CoAg in No. 187 by DFT (PBE) (remark: without LO-TO splitting) -> highest phonon wavenumber at q = 0 (without LO–TO splitting) 210 cm^-1
MnRhP₄ in No. 10, (110) facet, 7.3 Å film by DFT (LDA) (remark: doubtful) -> work function Φ 5.24 eV
Cd₂Hg₂SeTe₃ in No. 160 by DFT (PBE) -> ΔHf -0.32 eV atom⁻¹
CdSb₄ in No. 14, (001) facet, 18.1 Å film by RPBE (remark: doubtful: so small a gap may close between the k-points) -> calculated electronic band gap 0.04 eV
lithium cobalt oxide (LiCoO₂) in No. 186, (112̄0) facet, 5.7 Å film by PET-OMAD-S (machine-learned potential) -> E_surf 2.13 J/m2
titanium orthosilicate (TiSiO₄) in No. 109, vanadium at the Ti position, 16.7% V by DFT (PBE) -> total spin moment ms of the cell 0.999 Bohr magnetons, largest atomic spin magnetic moment 0.977 Bohr magnetons
trivanadium tetrasulfide (V₃S₄) in No. 176, (0001) facet, 6.4 Å film by vdW-DF (remark: doubtful: it includes the strain energy of another functional's geometry) -> E_surf 0.90 J/m2
Rb₂Pt₃S₄ in No. 69 by RPBE -> atomic volume 28.7 Å3/atom [lab value: volume = 25.59 Å³/atom (diffraction)]
HfMoCN in No. 156, (112̄0) facet, 7.4 Å film by DFT (LDA) -> work function Φ 4.28 eV
hexagonal gallium(II) sulfide, two-dimensional (2D) nanosheet, 4 layers by revPBE+D3(BJ) -> electron band mass 0.50 m_e
rock-salt lead selenide in No. 225, neutral Se-on-Pb antisite, 32-atom cell by DFT (r2SCAN) (remark: doubtful: the moment doesn't fit the electron count, so bands are partly filled on this k-mesh) -> calculated energy of the lowest unoccupied state relative to the highest occupied state 0.000 eV
Sc in Fm-3m by DFT (PBE) -> atomic volume 24.7 Å3/atom [lab value: volume = 23.41 Å³/atom (diffraction)]